First-principles data

CsBiF4 [R-3m] by HSE06@PBE => computed band gap 6.10 eV
NbTaAl6 [P4/mmm], at 16 GPa by r2SCAN meta-GGA => computed band gap 0.00 eV
MoSSe [P-3m1], (0001) biaxial strain, ε = -4.5% by GW (G0W0@PBE) (remark: doubtful) => computed band gap 1.21 eV [experimental value: MoSSe (P3m1): optical gap = 1.68 eV (film, 1 layer, photoluminescence)]
AuCu2 [P-3m1] by PW91+SOC => computed band gap 0.00 eV
ordered W0.25Mo0.75Te2 [Pmm2] by DFT (PBE) => computed band gap 0.75 eV
β-quartz germania by DFT (PBEsol) => computed band gap 3.19 eV [experimental value: GeO2 (rutile, P42/mnm): optical gap = 5.35 eV (direct-allowed transition)]
MgS (magnesium sulphide) [P6_3mc] by HSE06@PBE => computed band gap 4.38 eV
ordered Ta0.5Nb1.5VN3 [P3m1] by DFT (PBEsol) => computed band gap 0.00 eV
Ni2AgSn [Fm-3m], (110) biaxial strain, ε = +3.6% by DFT (PBE) => computed band gap 0.00 eV
Sn6O [P-31m] by DFT (PBEsol) => computed band gap 0.00 eV
ordered Hf0.5Zr0.5BiBr, nanosheet by DFT (PBEsol) => computed band gap 0.00 eV
Cs2LiInBr6 [Fm-3m] by HSE06 hybrid DFT => computed band gap 2.70 eV
ordered SnW0.5Mo0.5S4 [Pmm2], -4.5% biaxial (100) strain at constant perpendicular cell length by rev-vdW-DF2 => computed band gap 0.00 eV
In3As2Sb [P3m1], [1-100], [0001] shear strain component = +2.4% by DFT (PBE) => computed band gap 0.00 eV
Cu3NiSb3As5 [Pm] by DFT (PBEsol) => computed band gap 0.00 eV
ordered Sn0.5Ge0.5S [P4/mmm] by DFT (PBEsol) => computed band gap 0.00 eV
ScInGa2O6 [P3m1], (0001) biaxial strain, ε = -0.5% by r2SCAN0 => computed band gap 4.83 eV
Fe6PtNi [P4/mmm] by rSCAN => computed band gap 0.00 eV
ordered Ta3Ge0.5Si0.5 [Pm-3] by DFT (PBEsol) => computed band gap 0.00 eV
Si2GeO6 [C222], (001) biaxial strain, ε = +2% by DFT (PBE) => computed band gap 4.36 eV
Ga2AlP3 [I-4m2], on the lattice of Ga2AlAs3 by GLLB-SC => computed band gap 1.95 eV
fluorite TiO2 [Fm-3m] by GW (G0W0@PBE) => computed band gap 2.27 eV [experimental value: TiO2 (phase not stated): band gap = 3.2 eV (bulk)]
ordered Sn0.125Ge0.875 [R3m], (0001) biaxial strain, ε = +1.5% by GFN1-xTB (tight binding) => computed band gap 0.00 eV [experimental value: Sn0.125Ge0.875 (alloy, Fd-3m): band gap = 0.49 eV (film, 4 K, photoluminescence peak)]
YScAs2 [P4/mmm] by DFT-LDA => computed band gap 0.00 eV
LaScAl2O6 [I-42m] by DFT (PBE) => computed band gap 3.11 eV
ordered SnS0.5Te0.5 [Pm] by DFT (PBE) => computed band gap 0.31 eV
BaSi6N8 [Imm2], +1.8% shear strain between [001] and [010] by HSE06@PBE => computed band gap 4.58 eV
Y2InN3 [P-3m1] by GW (G0W0@PBEsol) => computed band gap 2.01 eV
CuAu-ordered GaP0.5As0.5 by GW (G0W0@PBE) => computed band gap 1.65 eV [experimental value: GaP0.5As0.5 (alloy, F-43m): band gap = 2.0 eV (300 K)]
ordered Ge0.5Si0.5S2 [I-4], under uniaxial strain of +3.6% in the [110] direction by HSE06 hybrid DFT => computed band gap 3.60 eV
Hf4CN3 [C2/m], C2/m order with 46% unlike pairs by SCAN => computed band gap 0.00 eV
ordered ZrRuAs0.5P0.5 [P-6] by DFT (PBEsol) => computed band gap 0.00 eV